Computed values

## HfGaAl(001) [P4/nmm], t_film = 7.0 Å
DFT (PBEsol) results
average DOS within approximately ±0.2 eV of the Fermi level: 0.878 states/eV per atom

## Rh₃Sn(111) [Pm3̄m], t_film = 6.8 Å
rev-vdW-DF2 results
average DOS within approximately ±0.2 eV of the Fermi level: 1.097 states/eV per atom

## Mn₂As [F4̄3m]
PBEsol+SOC results
remark: doubtful
average DOS within approximately ±0.2 eV of the Fermi level: 0.582 states/eV per atom
largest on-site spin moment: 2.178 Bohr magnetons
largest orbital moment magnitude on any atom: 0.015 Bohr magnetons
measured: Mn2As (P4/nmm): ordered moment 3.5 μB (for Mn, neutron powder diffraction)

## Ca₄La(112̄0) [R3̄m], t_film = 7.6 Å
vdW-DF-C09 results
average DOS within approximately ±0.2 eV of the Fermi level: 1.153 states/eV per atom

## Mg₂Sc₆O(111) [Fm3̄m], t_film = 10.4 Å
DFT (PBEsol) results
average DOS within approximately ±0.2 eV of the Fermi level: 1.137 states/eV per atom

## Mg₃AuZn₂(110) [P4/mmm], t_film = 9.3 Å
BEEF-vdW results
remark: doubtful
average DOS within approximately ±0.2 eV of the Fermi level: 0.390 states/eV per atom

## Sr₃Au₂Sn(101) [P4/mmm], t_film = 3.6 Å
SOGGA results
remark: doubtful
average DOS within approximately ±0.2 eV of the Fermi level: 0.650 states/eV per atom

## α-YC₂(001), t_film = 15.4 Å
DFT (PBEsol) results
average DOS within approximately ±0.2 eV of the Fermi level: 0.303 states/eV per atom